DFT results

Crystal	Space group	Theory	Remark	Calculated band gap [eV]	expt.
LiLuC	Pnma	r2SCAN+D4	-	0.8	-
NaAg2Sb	Cmcm	r2SCAN	-	0.0	-
LaI3 (lanthanum(III) iodide)	Cmcm	HSE06	-	2.7	band gap 3.3 eV
TlGe2I5	I4/mcm	HSE06	-	1.6	-
Ca3Sc2Ti3O12	Ia-3d	DD-r2SCANH	-	6.9	-
TlPb2Ta3O10	P4/mmm	DD-r2SCANH with spin-orbit coupling	-	3.7	-
Na2TlAs	Fm-3m	HSE06	-	0.4	-
HfAsI	P3m1	HSE06	-	2.2	-
SrSiN2	I-42d	HSE06	-	4.7	SrSiN2 (P21/c): band gap 4.2 eV (powder, diffuse reflectance)
CsRbHfCl6	F-43m	HSE06	-	5.5	-
Tl2CdThSe4	P2/m	HSE06	-	1.6	-
Ba2Sn2Te3	P-3m1	vdW-DF3-opt2	-	0.0	-
Sc(NH2)3	P-1	HSE06	-	4.2	-
LuTiO3Cl	C2/m	r2SCAN	-	3.6	-
KZnInCl4	Pnma	HSE06	-	4.7	-
α-osmium tetraphosphide	-	evGW0	-	1.2	band gap 0.4 eV (r, CdP4 type, powder, 300 to 500 K, thermal gap, twice the resistivity activation energy, resistivity vs temperature)
Li2TlInO4	I-4m2	HSE06	-	1.5	-
Tc3C	R-3m	r2SCAN	-	0.0	-
AgAuCl4	I-4	optB86b-vdW	-	0.8	-
SnBr2	Pnma	r2SCAN+rVV10	-	2.0	band gap 3.4 eV
K2HfO3	P63/mcm	HSE06	-	4.5	-
AsPTe2I2	P3m1	HSE06	-	1.2	-
SnSO4 (tin(II) sulfate)	P21/m	HSE06	-	5.1	-
CsPbH3	Pm-3m	r2SCAN+rVV10	-	0.0	-
Na2TiBr6	P-31m	r2SCAN+rVV10	-	1.7	-
CsInMo2O8	R-3	HSE06	-	5.5	-
YTaN2	P63/mmc	HSE06	-	0.0	-
Na3LuF6	P-1	r2SCAN	-	6.3	-
Ba3Ti3O6(BO3)2	P-62m	DD-r2SCANH with spin-orbit coupling	-	4.5	-
Ba3Ir2H12	P-3m1	r2SCAN	-	3.5	-
LaRu4B4	P42/n	r2SCAN	-	0.0	-
DySI	Pmmn	HSE06	4f levels left out	3.5	-